DFT results

compound, symmetry, system, experimental value, functional, remark, result
AgBiOSe, #129, (101) surface plane, -, r2SCAN, -, ionization energy 4.46 eV
HfCuAu, #129, -, -, "r2SCAN, with independent particles", -, film's extinction coefficient k at 193 nm 2.34; film's refractive index n at 193 nm 1.56
Hg₂CdO₂(SO₄), #2, -, -, r2SCAN+rVV10, -, shear modulus 16 GPa; Young's modulus 45 GPa
BeZnSi₂P₄, #82, -, -, r2SCAN, -, lattice thermal conductivity along a at 300 K by the Boltzmann equation in r2SCAN 40.38 W/(m K); lattice thermal conductivity along b at 300 K by the Boltzmann equation in r2SCAN 40.38 W/(m K); lattice thermal conductivity along c at 300 K by the Boltzmann equation in r2SCAN 37.48 W/(m K); free path beyond which half of the heat is carried at 300 K by the Boltzmann equation in r2SCAN 500.1 nm; mean lattice thermal conductivity with one isotope of each element at 300 K by the Boltzmann equation in r2SCAN 42.19 W/(m K); share of the heat-carrying phonons' scattering that is by four-phonon collisions at 300 K by the Boltzmann equation in r2SCAN 5.2 %
BiCd2O2(AsO4), Cmc21, -, -, HSE06, -, calculated least direct gap 3.75 eV
Si₂Se, #40, "temperature: 300, grain: 20", -, Boltzmann equation in r2SCAN, -, "mean lattice thermal conductivity at 300 K by the Boltzmann equation in r2SCAN 14.43 W/(m K); lattice thermal conductivity in its worst direction at 300 K by the Boltzmann equation in r2SCAN 13.20 W/(m K); ratio of the best direction's lattice thermal conductivity to the worst's at 300 K by the Boltzmann equation in r2SCAN 1.19; mean width of the phonons, as a share of their frequency, at 300 K by the Boltzmann equation in r2SCAN 0.78 %; share of the lattice thermal conductivity that is tunnelling between modes at 300 K by the Boltzmann equation in r2SCAN 0.52 %; mean lattice thermal conductivity in r2SCAN at 300 K in grains of 20 nm 4.72 W/(m K)"
TiW7, Im-3m, -, -, "the bands' velocities (r2SCAN, with PBEsol's spin-orbit correction)", -, "plasma energy in r2SCAN, with any correction for spin-orbit coupling 5.26 eV"
Ba3Ga2Ge2, Immm, -, -, r2SCAN, -, shear modulus 24 GPa; Young's modulus 59 GPa
CuPt-ordered InSb₀.₅As₀.₅, -, -, -, r2SCAN, -, magnetic moment 0.00 μB per atom
Co7Ni3, Amm2, "wavelength: 555, thickness: 10", -, PBEsol, -, yellowness b* -4; chroma C* 4; share of sunlight that a flat surface absorbs 28 %; transmittance of daylight through a film 10 nm thick 15.9 %; width of the hyperbolic range of photon energy 0.00 eV; contrast of the reflectance between polarisations at 555 nm 1 points
carlfriesite (CaTe₃O₈), -, -, -, HSE06, -, magnetic moment 0.00 μB per atom
MgRhP, #189, (202̄1) surface plane, -, r2SCAN, -, work function 4.25 eV
Ga4GeSb2Se, I-42m, -, -, r2SCAN, -, formation energy -0.27 eV per atom
MgMnTe₂, #115, temperature: 300, -, Boltzmann equation in the hybrid HSE06, without scattering by spins, mean lattice thermal conductivity at 300 K by the Boltzmann equation in HSE06 12.18 W/(m K); lattice thermal conductivity in its worst direction at 300 K by the Boltzmann equation in HSE06 11.83 W/(m K); ratio of the best direction's lattice thermal conductivity to the worst's at 300 K by the Boltzmann equation in HSE06 1.09
Ca₃Ga₂O₆, #166, -, -, HSE06, -, calculated least direct gap 4.19 eV
PbAl₂O₄ (lead aluminate), #40, -, volume = 14.14 Å³/atom (diffraction), r2SCAN0, -, volume 14.0 Å³ per atom
CsAuF₄ (cesium tetrafluoroaurate(III)), #71, -, -, PBE0, -, volume 20.4 Å³ per atom
Sc₃InSe₆, #146, -, -, r2SCAN0, -, calculated least direct gap 3.17 eV; density 4.92 g/cm³; energy above competing phases 62 meV/atom
YCrB₄, #55, (010) surface plane, -, r2SCAN, -, surface energy 3.00 J/m²
Lu₂GeTe, #166, -, -, r2SCAN, -, magnetic moment 0.00 μB per atom
rutile FeF2, P42/mnm, -, bulk modulus = 100 GPa, r2SCAN+U, -, bulk modulus 108 GPa
cubic SrVO₃, -, -, -, G₀W₀@r2SCAN, -, narrowing of the bands at the Fermi level by G0W0 from r2SCAN 11 %; occupied bandwidth by G0W0 from r2SCAN 1.30 eV; quasiparticle weight Z at the Fermi level by G0W0 from r2SCAN 0.509
ordered Ag₂Te₀.₅Se₂.₅, #87, -, -, r2SCAN, -, density 7.24 g/cm³; energy above competing phases 16 meV/atom; cohesive energy 2.72 eV/atom; states at Fermi level 0.45 per eV per atom
Y₇In₃N₂, #65, -, -, PBEsol, -, formation energy -0.99 eV per atom
Ba₂Cu(AsO₄)₂, #12, -, -, r2SCAN+U, without scattering by spins, lattice thermal conductivity along a at 300 K by the Boltzmann equation in r2SCAN+U 2.19 W/(m K); lattice thermal conductivity along b at 300 K by the Boltzmann equation in r2SCAN+U 2.54 W/(m K); lattice thermal conductivity along c at 300 K by the Boltzmann equation in r2SCAN+U 2.01 W/(m K); lattice thermal conductivity in its best direction at 300 K by the Boltzmann equation in r2SCAN+U 2.54 W/(m K); mean lattice thermal conductivity with one isotope of each element at 300 K by the Boltzmann equation in r2SCAN+U 2.27 W/(m K)
Zn₂SnS₄, #82, -, -, r2SCANh, -, formation energy -0.76 eV per atom
CaGeTe2, R-3m, -, -, r2SCAN, -, volume 29.9 Å³ per atom
HoWC₂, #62, -, -, r2SCAN, -, formation energy -0.43 eV per atom
omega-tungsten diboride, -, (101̄3) surface plane, -, r2SCAN, -, surface energy 2.50 J/m²
BaCaMgP₂, #36, -, -, HSE06, -, formation energy -1.12 eV per atom
LaAu₄In, #216, -, -, r2SCAN, -, density 13.57 g/cm³; cohesive energy 3.86 eV/atom; states at Fermi level 0.142 per eV per atom
monoclinic Gd₂MoO₆, -, -, -, r2SCAN+U, -, density 7.07 g/cm³; energy above competing phases -51 meV/atom